[EAM (force field)] tetragonal CoAu6Al in P4/mmm (remark: not the ground state): cell volume per atom = 16.2 Å³/atom
[DFT-PBEsol] tetragonal SrFe2ZrO6 in P4/mmm: cell volume per atom = 10.2 Å³/atom
[vdW-DF2] cubic Cs2TlRhCl6 in Fm-3m: cell volume per atom = 31.9 Å³/atom
[r²SCAN+rVV10] trigonal SbGa5N5As in P3m1: cell volume per atom = 13.5 Å³/atom
[DFT-PBEsol] lithium niobate-type ZnGeO3: cell volume per atom = 9.6 Å³/atom
[DFT (r2SCAN)] tetragonal ordered BeS0.5Se0.5 in I-42d, under biaxial strain of -2% in the (100) plane: cell volume per atom = 15.4 Å³/atom
[DFT-PBEsol] FeCN2 in Cmcm: cell volume per atom = 9.7 Å³/atom [lab value: FeCN2 (P63/mmc): volume = 10.87 Å³/atom (293 K, diffraction)]
[hybrid DFT (HSE06)] tetragonal SbSO in I4/mmm, under 2 GPa: cell volume per atom = 16.8 Å³/atom
[PET-OMat-S (machine-learned potential)] orthorhombic MnRu5 in Amm2: cell volume per atom = 13.4 Å³/atom
[hybrid DFT (HSE06)] monoclinic Au4Ag2Sn3 in C2/m: cell volume per atom = 20.3 Å³/atom
[optPBE-vdW] In2SnO in P63/mmc: cell volume per atom = 21.9 Å³/atom
[MACE-MPA-0 (machine-learned potential)] cubic BaCaTaNbO6 in F-43m: cell volume per atom = 13.6 Å³/atom
[hybrid DFT (HSE06)] Hg2Pb3SnS6 in P3m1: cell volume per atom = 24.2 Å³/atom
[PET-MAD-S 1.6 (machine-learned potential)] tetragonal TaGeNi12Ga2 in I4/mmm, under biaxial strain of -4.5% in the (001) plane: cell volume per atom = 10.8 Å³/atom
[SevenNet-l3i5 (machine-learned potential)] monoclinic FeGe4S2Te3 in Cm: cell volume per atom = 22.4 Å³/atom
[DFT-PBEsol] hexagonal Ta2Nb2MoP5 in P-6m2, P-6m2-ordered, unlike-pair fraction 7%: cell volume per atom = 15.3 Å³/atom
[DFT-PBEsol] monoclinic La3Pt3InGaSn in Pm, under biaxial strain of -3% in the (100) plane: cell volume per atom = 21.8 Å³/atom
[DFT (LDA)] orthorhombic Sc4P3S in Cmmm, under biaxial strain of -1.6% in the (100) plane: cell volume per atom = 17.0 Å³/atom
[DFT (r2SCAN)] Pt3Pd2In in Fddd: cell volume per atom = 15.8 Å³/atom
[DFT-PBEsol] tetragonal CsRbIrCl4Br2 in I-4m2: cell volume per atom = 29.0 Å³/atom
[r²SCAN+D3(BJ)] trigonal GaSnO3 in P-31m: cell volume per atom = 14.6 Å³/atom
[DFT-PBEsol] Ba6W3O14 in P3 (remark: doubtful: it relaxed to a cell whose proportions differ from the given one's by over 8%): cell volume per atom = 18.1 Å³/atom
[DFT (LDA)] L12 TiCo3 (remark: doubtful): cell volume per atom = 10.6 Å³/atom [lab value: volume = 11.80 Å³/atom (diffraction)]
[DFT (r2SCAN)] tetragonal CrHfF6 in I4/mmm, spin-polarized, FM: cell volume per atom = 17.1 Å³/atom